Compound & Symmetry & System & Method & Remark & Cell volume per atom [Å³/atom] & lab value \\
\hline
HfNi7 & P-6m2 & - & DFT-PBEsol & - & 11.5 & - \\
ScTaFeGe$_2$ & C2/m & - & MACE-MPA-0 (machine-learned potential) & - & 15.9 & - \\
C$_{28}$H$_{20}$N$_2$O$_2$S$_2$ & P2$_1$/c & - & PET-MAD-S 1.6+D3(BJ) (machine-learned potential) & - & 9.9 & volume 10.08 Å³/atom (123 K, diffraction) \\
CO$_2$ & R$\bar{3}$m & - & PET-OMat-S+D3(BJ) (machine-learned potential) & - & 15.5 & CO2 (Pa-3): volume 14.82 Å³/atom (150 K, diffraction) \\
SbAs$_3$Se$_6$ & P2$_1$/m & - & r2SCAN+D3(BJ) & - & 25.5 & - \\
InGaP2 & R3m & R3m order with 25% unlike pairs & DFT-PBEsol & - & 22.7 & - \\
Ca$_4$N$_2$Se & Cmcm & - & DFT-PBEsol & - & 19.3 & - \\
C16H4Cl4N4 & P-1 & - & HSE06+D3 & - & 13.2 & volume 12.89 Å³/atom (296 K, diffraction) \\
Ca$_2$Ni$_4$AgSb$_3$ & P$\bar{4}$m2 & - & vdW-DF3-opt1 & - & 18.8 & - \\
Ca$_2$CdPBi & Cmc2$_1$ & under uniaxial strain of -0.75% in the [100] direction & SevenNet-l3i5 (machine-learned potential) & doubtful: it relaxed to a cell whose proportions differ from the given one's by over 8% & 27.4 & - \\
V$_2$Se$_3$ & R$\bar{3}$ & - & DFT-PBEsol & - & 17.7 & - \\
Ti$_4$CdAg & Pmmn & - & DFT-HSE06 & - & 17.8 & - \\